Simulation summary

With DFT-LDA, we obtain for oP10-CrB4 a cell volume per atom of 7.1 Å^3/atom. Measurements on CrB4 (Immm) find a volume of 7.45 Å³/atom (diffraction).
With PET-OMat-S (machine-learned potential), we obtain for Cu5NiSn2 [Amm2, #38] (remark: without LO-TO splitting) a top zone-centre optical mode of 223 cm⁻¹.
Calculations on WSiC2 [P3m1, #156] (applied [1-100]–[0001] shear of +3%) with DFT (PBEsol) yield a DOS near EF (about ±0.2 eV) of 0.329 states/eV per atom, an E(ε) − E(0) of 1.669 meV/atom and a tangential stress of 1.621 GPa.
With DFT (PBEsol), we obtain for Ba3SrTa2O9 [P-3m1, #164] (+1% biaxial strain parallel to (11-20)) a cell volume per atom of 15.6 Å^3/atom. Measurements on unstrained Ba3SrTa2O9 (P63/mmc) find a volume of 16.34 Å³/atom (diffraction).
Calculations on Nb2O5 [Pbam, #55] with DFT (r2SCAN) yield a computed bandgap energy of 3.04 eV. When Nb2O5 (phase not stated) is measured, the band gap is 3.4 eV (approximate).
With DFT (r2SCAN), we obtain for Sc2InN3 [P-3m1] (-2% biaxial strain in the (10-10) plane) a static εr of 37.9.
With rev-vdW-DF2, we obtain for La3FeAl2O9 [Cmmm, #65] a DOS near EF (about ±0.4 eV) of 0.217 states/eV per atom, a spin polarisation of the electronic states near the Fermi level of -77.61 % and a max. atomic spin moment ms of 1.093 μB.
Calculations on CuNbO3 [R-3c, #167] (uniaxial strain ε = -1% along [11-20]) with DFT (PBE) (remark: doubtful: the gap is so narrow that the bands may be inverted) yield a reciprocal of the direction-averaged inverse hole effective mass of 2.525 m0.
Calculations on hexagonal CdTe [P63mc, #186] (uniaxial strain ε = +1% along [1-100]) with PET-OMat-S+D3(BJ) (machine-learned potential) yield a frequency of the lowest Γ-point optical mode (negative values denote imaginary frequencies) of 24.80 cm⁻¹.
Calculations on layered Li2MnO3 (uniaxial strain ε = -0.75% along [100]) with MACE-MPA-0 (machine-learned potential) (remark: not the ground state) yield an E(ε) − E(0) of 0.367 meV/atom and an applied uniaxial stress (σ > 0 for tension) of -1.806 GPa.
Calculations on LiNbCl3 [P63/mmc, #194] with DFT (PBEsol) yield an E_f of -1.17 eV per atom.
With DFT (PBEsol), we obtain for ordered In0.75Al0.25N [Pc, #7] (+2% biaxial strain parallel to (001)) an E(ε) − E(0) of 8.706 meV/atom and an average in-plane normal stress (+ tensile, − compressive) of 5.144 GPa.
Calculations on C [Fd-3m, #227] (pressurized to 2 GPa) with DFT (PBE) yield a cell volume per atom of 5.7 Å^3/atom. Experiment gives C (Fd-3m) at ambient pressure a volume of 5.67 Å³/atom (323 K, diffraction).
With DFT (PBEsol), we obtain for Ta2O5 [Pmm2, #25] (uniaxial strain ε = +1% along [001]) a computed smallest direct gap of 2.639 eV. In the lab, unstrained Ta2O5 (Amm2) shows a band gap of 4.0 eV (powder, diffuse reflectance).
With hybrid DFT (HSE06), we obtain for In2SSe2 [P-3m1, #164] (+1% biaxial strain parallel to (0001)) a computed smallest direct gap of 1.241 eV.
Calculations on ordered Ga1.5Al0.5O3 [Cm, #8] (uniaxial strain ε = +2% along [001]) with DFT (PBEsol) yield a cell volume per atom of 10.3 Å^3/atom.